cubic SnSi₃C₄ (P4̄3m), at a pressure of 12 GPa by PBEsol+SOC => theoretical minimum vertical band gap 1.790 eV
orthorhombic Mo₅Ta₃ (Pmmm), (010) in-plane biaxial strain of +1.5% by r²SCAN => cell parameter a 3.256 Å, b-axis length 4.433 Å, lattice parameter c 9.267 Å, density ρ 12.69 g/cm^3, average nearest-neighbor distance 2.751 Å, shortest center-to-vertex distance in the Ta coordination polyhedron 2.750 Å
epsilon-SnAg₃ (Pmmn), (010) in-plane biaxial strain of +2.4% by CHGNet 0.3.0 (machine-learned potential) => V/N 19.8 Å^3/atom [expt.: unstrained SnAg3 (Pmmn): volume 18.49 Å³/atom (diffraction)]
trigonal Li₁₃Ge₅ (P3̄m1) by r²SCAN => DOS within ~0.4 eV of E_F 0.161 states/eV per atom
cubic potassium hexabromoselenate(IV) (Fm3̄m), uniaxial strain ∥ [110]: -1% by r²SCAN (remark: doubtful) => CBM effective mass 0.36 m0
cobalt blue (CoAl₂O₄), (001) in-plane biaxial strain of +1.2% by PET-OMat-S (machine-learned potential) => lowest zone-centre optic mode frequency (negative when imaginary) 176.6 1/cm
orthorhombic Ta₃Hf (Cmmm), uniaxial strain ∥ [001]: +1.5% by CHGNet 0.3.0 (machine-learned potential) => V/N 19.3 Å^3/atom
cubic perovskite strontium cobaltate by GGA-PBE => DOS within ~0.2 eV of E_F 0.669 states/eV per atom, near-E_F spin polarization -75.17 %, largest atomic spin magnetic moment 1.835 μ_B [expt.: ordered moment 2.5 μB (cubic perovskite, single crystal, for Co, high-pressure synthesis)]
orthorhombic NiFeCl₄ (Cmmm) by GGA-PBE => density ρ 3.529 g/cm^3, average nearest-neighbor distance 2.396 Å, cell parameter a 8.136 Å, b-axis length 8.367 Å, lattice parameter c 3.544 Å, ⟨d_NN⟩ (Cl site, 3-fold coordination) 2.435 Å
tetragonal ScFeLa₂O₆ (P4/mmm) by GGA-PBE => V/N 12.5 Å^3/atom
ZnSiN2 (R3m) by TPSS => hole effective mass (harmonic mean over directions) 0.567 m0
AlGaHfMoO8 (Cm), +1.2% biaxial strain in the (010) plane by HSE06@PBE => theoretical energy gap 3.49 eV
monoclinic AlGaInP₃ (Cm), (100) in-plane biaxial strain of +0.8% by MACE-MPA-0 (machine-learned potential) => E(ε) − E(0) 1.429 meV atom⁻¹, avg. in-plane stress (+ = tension) 1.256 GPa
rhombohedral Sn₂GaCuO₆ (R3) by SevenNet-0 (machine-learned potential) (remark: without LO-TO splitting) => ω_max(Γ) 604 1/cm
orthorhombic AlGaIn₃P₅ (Imm2), sheared by +3.6% between the [100] and [010] axes by r²SCAN => hole effective mass (harmonic mean over directions) 0.229 m0, E(ε) − E(0) 2.627 meV atom⁻¹, shear stress 0.995 GPa
Y6ScInN8 (C2/m), +4.5% uniaxial strain along [100], other dimensions held by GGA-PBEsol => theoretical energy gap 0.44 eV
tetragonal ZnTi₂ (I4/mmm), keeping the Hf₂Zn lattice by PET-MAD-S 1.6 (machine-learned potential) => c44 64.57 GPa, VRH Poisson's ratio 0.246, aggregate compressional wave velocity V_P 4.698 km s⁻¹, S-wave velocity of the polycrystalline material 2.725 km s⁻¹, elastic-constant Debye temperature T_D 335.0 K
Hf2ZrTiO8 (C222) by r²SCAN => CBM effective mass 0.97 m0
AgCuAl2 (R3m) by GGA-PBEsol (remark: doubtful) => average Fermi velocity 8.040 10⁵ m/s
rhombohedral Sb₂STe₂ (R3m) by PBE+D3(BJ) (remark: without LO-TO splitting) => ω_max(Γ) 210 1/cm
monoclinic Re₃WS₃Se₅ (Pm) by PBE+D3(BJ) => V/N 18.8 Å^3/atom
TaNbSi4 (P2) by MACE-MPA-0 (machine-learned potential) (remark: without LO-TO splitting) => ω_max(Γ) 396 1/cm
monoclinic ZrSi₂N₄ (Pm), uniaxial strain ∥ [100]: -1% by GGA-PBE => longest Si–X distance (X = first-shell neighbor) 1.854 Å, mean transverse strain ε_trans 0.219 %
lambda-Fe₂W by r²SCAN => magnetic moment 1.65 Bohr magnetons per atom
cubic dimagnesium plumbide (Fm3̄m), (001) biaxial strain, ε_∥ = +1.5%, ε_⊥ = 0 by PET-OMat-S (machine-learned potential) => lowest zone-centre optic mode frequency (negative when imaginary) 152.5 1/cm
orthorhombic AlAg (Pmmn), (010) in-plane biaxial strain of +1.2% by EAM (force field) (remark: doubtful: it relaxed to a cell whose proportions differ from the given one's by over 8%) => E(ε) − E(0) 1.395 meV atom⁻¹, avg. in-plane stress (+ = tension) 1.050 GPa
orthorhombic SnSi₃O₈ (Pmm2) by SevenNet-l3i5+D3(BJ) (machine-learned potential) => V/N 9.0 Å^3/atom
delafossite RhCuO₂ (R3̄m), sheared by +0.75% between the [0001] and [11̄00] axes by r²SCAN (remark: doubtful) => CBM effective mass 0.56 m0
hexagonal RhTi (P6̄m2), keeping the TiCo lattice by SCAN => DOS within ~0.2 eV of E_F 0.991 states/eV per atom, average Fermi velocity 3.235 10⁵ m/s
orthorhombic NbTaO₅ (Pmc2₁), uniaxial strain ∥ [010]: +1.5% by PET-OMAD-S (machine-learned potential) => V/N 17.7 Å^3/atom
rhombohedral Zr₄HfN₅ (R3̄m) by PET-MAD-S 1.6 (machine-learned potential) => V/N 12.1 Å^3/atom
tetragonal EuReSbBi (I4/mmm) by GGA-PBEsol => formation energy from the elements -0.08 eV per atom